Simulation summary

[EAM (force field)] CoNi2Pt in P2/m (remark: without LO-TO splitting): highest phonon wavenumber at q = 0 (without LO–TO splitting) = 289 1/cm
[SevenNet-l3i5 (machine-learned potential)] GaAlMg₃O₆ in R3m (remark: without LO-TO splitting): highest phonon wavenumber at q = 0 (without LO–TO splitting) = 671 1/cm
[DFT (LDA)] ordered W₀.₇₅Mo₀.₂₅O₃ in P4/mmm (remark: without LO-TO splitting): highest phonon wavenumber at q = 0 (without LO–TO splitting) = 1042 1/cm
[DFT-r2SCAN] ZrNCl, sheet, +0.75% uniaxial strain in its plane, at right angles to a shortest lattice vector (remark: without LO-TO splitting): highest phonon wavenumber at q = 0 (without LO–TO splitting) = 669 1/cm
[r2SCAN+D4] Cd2SSe in P4/mmm (remark: without LO-TO splitting): highest phonon wavenumber at q = 0 (without LO–TO splitting) = 209 1/cm
[DFT-PBEsol] TaN (tantalum(III) nitride) in P6₃/mmc (remark: without LO-TO splitting): highest phonon wavenumber at q = 0 (without LO–TO splitting) = 676 1/cm
[DFT (LDA)] 4H-germanium in P6₃/mmc (remark: without LO-TO splitting): highest phonon wavenumber at q = 0 (without LO–TO splitting) = 290 1/cm; vs observed: Ge (diamond type, Fd-3m): highest zone-centre phonon = 301 cm⁻¹ (Raman scattering)
[DFT-PBEsol] PtAl in P-6m2 (remark: without LO-TO splitting): highest phonon wavenumber at q = 0 (without LO–TO splitting) = 322 1/cm
[DFT-PBE] ZrN (zirconium(III) nitride) in P6₃/mmc (remark: without LO-TO splitting): highest phonon wavenumber at q = 0 (without LO–TO splitting) = 619 1/cm
[MACE-MPA-0 (machine-learned potential)] TaAlSn₂O₆ in P4/mmm (remark: without LO-TO splitting): highest phonon wavenumber at q = 0 (without LO–TO splitting) = 648 1/cm
[PET-OMat-S (machine-learned potential)] LaPtSb in F-43m (remark: without LO-TO splitting): highest phonon wavenumber at q = 0 (without LO–TO splitting) = 147 1/cm
[MACE-MPA-0 (machine-learned potential)] HfTaSi₂ in R3̄m (remark: without LO-TO splitting): highest phonon wavenumber at q = 0 (without LO–TO splitting) = 342 1/cm
[PET-OMAD-S (machine-learned potential)] Nb₂TaTi in Pmmm (remark: without LO-TO splitting): highest phonon wavenumber at q = 0 (without LO–TO splitting) = 217 1/cm
[GFN1-xTB (tight binding)] NbSe₂ (niobium(IV) selenide), two-dimensional crystal (remark: without LO-TO splitting): highest phonon wavenumber at q = 0 (without LO–TO splitting) = 283 1/cm
[PET-MAD-S 1.6 (machine-learned potential)] Mo₂AlCuS₈ in P2 (remark: without LO-TO splitting): highest phonon wavenumber at q = 0 (without LO–TO splitting) = 440 1/cm
[DFT-PBE] ordered Mg₀.₅Zn₀.₅ in Pmma (remark: without LO-TO splitting): highest phonon wavenumber at q = 0 (without LO–TO splitting) = 261 1/cm
[MS2] CsCl (caesium chloride) in Pm3̄m, (110)-plane biaxial strain: -3% (remark: without LO-TO splitting): highest phonon wavenumber at q = 0 (without LO–TO splitting) = 121 1/cm; vs observed: CsCl (Pm-3m): highest zone-centre phonon = 101 cm⁻¹ (film, far-infrared transmission)
[DFT-PBEsol] ScSi₂TaO₈ in I4̄m2, (110)-plane biaxial strain: +1.5% (remark: without LO-TO splitting): highest phonon wavenumber at q = 0 (without LO–TO splitting) = 1007 1/cm
[DFT-PBEsol] hexagonal niobium diboride, -2% uniaxial strain parallel to [0001] (remark: without LO-TO splitting): highest phonon wavenumber at q = 0 (without LO–TO splitting) = 791 1/cm
[MACE-MPA-0 (machine-learned potential)] In2GaAlO6 in R3 (remark: without LO-TO splitting): highest phonon wavenumber at q = 0 (without LO–TO splitting) = 629 1/cm
[DFT-PBE] α-AlF3 in R-3c (remark: without LO-TO splitting): highest phonon wavenumber at q = 0 (without LO–TO splitting) = 679 1/cm
[PET-MAD-S 1.6+D3(BJ) (machine-learned potential)] ZrHf₂Se₆ in P3̄1m, pressurized to 3 GPa (remark: without LO-TO splitting): highest phonon wavenumber at q = 0 (without LO–TO splitting) = 246 1/cm
[PBE+D3] PbGeCS in P3m1 (remark: without LO-TO splitting): highest phonon wavenumber at q = 0 (without LO–TO splitting) = 651 1/cm
[SevenNet-0 (machine-learned potential)] ordered In₀.₅Ga₀.₅P₀.₅As₀.₅ in R3m (remark: without LO-TO splitting): highest phonon wavenumber at q = 0 (without LO–TO splitting) = 305 1/cm
[DFT-PBEsol] BiCa₂Cl in P3m1 (remark: without LO-TO splitting): highest phonon wavenumber at q = 0 (without LO–TO splitting) = 234 1/cm
[DFT-PBEsol] RuIn2 in Fddd (remark: without LO-TO splitting): highest phonon wavenumber at q = 0 (without LO–TO splitting) = 226 1/cm
[PET-OMat-S (machine-learned potential)] Al₂Hf₄CN in P3̄m1 (remark: without LO-TO splitting): highest phonon wavenumber at q = 0 (without LO–TO splitting) = 612 1/cm
[DFT-r2SCAN] ordered Hf₀.₅Zr₀.₅O₂ in P4̄m2, (100)-plane biaxial strain: +1.5% (remark: without LO-TO splitting): highest phonon wavenumber at q = 0 (without LO–TO splitting) = 657 1/cm
[DFT-PBE] 3C-SiC in F-43m (remark: without LO-TO splitting): highest phonon wavenumber at q = 0 (without LO–TO splitting) = 776 1/cm; vs observed: highest zone-centre phonon = 797.5 cm⁻¹ (3C (zinc blende), 292 K, FTIR reflectance)
[PET-OMAD-S (machine-learned potential)] gray antimony (Sb), (0001)-plane biaxial strain: -0.5% (remark: without LO-TO splitting): highest phonon wavenumber at q = 0 (without LO–TO splitting) = 136 1/cm; vs observed: unstrained Sb (rhombohedral beta-phase (grey arsenic type), R-3m): highest zone-centre phonon = 149.2 cm⁻¹ (Raman spectroscopy)
[MACE-MPA-0 (machine-learned potential)] NiCoSi₄ in P4/mmm (remark: without LO-TO splitting): highest phonon wavenumber at q = 0 (without LO–TO splitting) = 362 1/cm
[SevenNet-l3i5 (machine-learned potential)] Pd3GaBiS2 in R-3m (remark: without LO-TO splitting): highest phonon wavenumber at q = 0 (without LO–TO splitting) = 307 1/cm